First-principles data

4H-SnS2, Au incorporated on the Sn sublattice, 1/18 substitution
functional: mBEEF
computed widest gap in the density of states around E_F: 0.503 eV
computed E_LUMO − E_HOMO: 0.470 eV
measured: undoped SnS2 (4-layer polytype, P63mc): band gap = 2.22 eV (optical absorption)

Li2 Na2 Pb1 Sb2 in R-3m
functional: HSE
unit cell dimension a: 4.943 angstrom
lattice parameter c: 25.52 angstrom
crystallographic density D_x: 4.711 g/cm³
mean NN distance: 3.033 angstrom
closest atom–atom distance: 2.919 angstrom

Cd1 Hg2 Se2 Te1(100) surface in Cmc21, thickness t = 6.6 Å
functional: GGA-PBEsol
electron affinity (EA): 4.12 eV

Al2 C1 N1 Ta4 in P-3m1
functional: GGA-PBEsol
bulk modulus B: 214 GPa

P1 Sn1 Sr4 in P4/mmm
functional: GGA-PBEsol
D(E) averaged from about 0.2 eV below to about 0.2 eV above E_F: 0.453 states/eV per atom
polycrystalline shear modulus in the Voigt-Reuss-Hill approximation: 17.24 GPa
Young's modulus (Voigt–Reuss–Hill average): 43.80 GPa
second-order elastic constant C11: 54.53 GPa
second-order elastic constant C12: 28.63 GPa
second-order elastic constant C13: 12.50 GPa

F2 Li1 Mn3 S4 in P-3m1, Se incorporated on the S sublattice (3-fold site), 1/12 substitution
functional: PBEsol+DMFT
largest lasting magnetic moment of any d shell in the paramagnetic regime: 4.650 μ_B
largest equal-time local magnetic moment of any d shell: 4.685 μ_B

Hf2ZrNbN4 in I-4m2, (100) surface, 4.5 Å film
functional: GGA-PBEsol
D(E) averaged from about 0.2 eV below to about 0.2 eV above E_F: 0.494 states/eV per atom

Au2 Ni1 Sc3 in P4/mmm, Pt incorporated on the Ni sublattice, 1/4 substitution
functional: GGA-PBEsol
D(E) averaged from about 0.4 eV below to about 0.4 eV above E_F: 0.793 states/eV per atom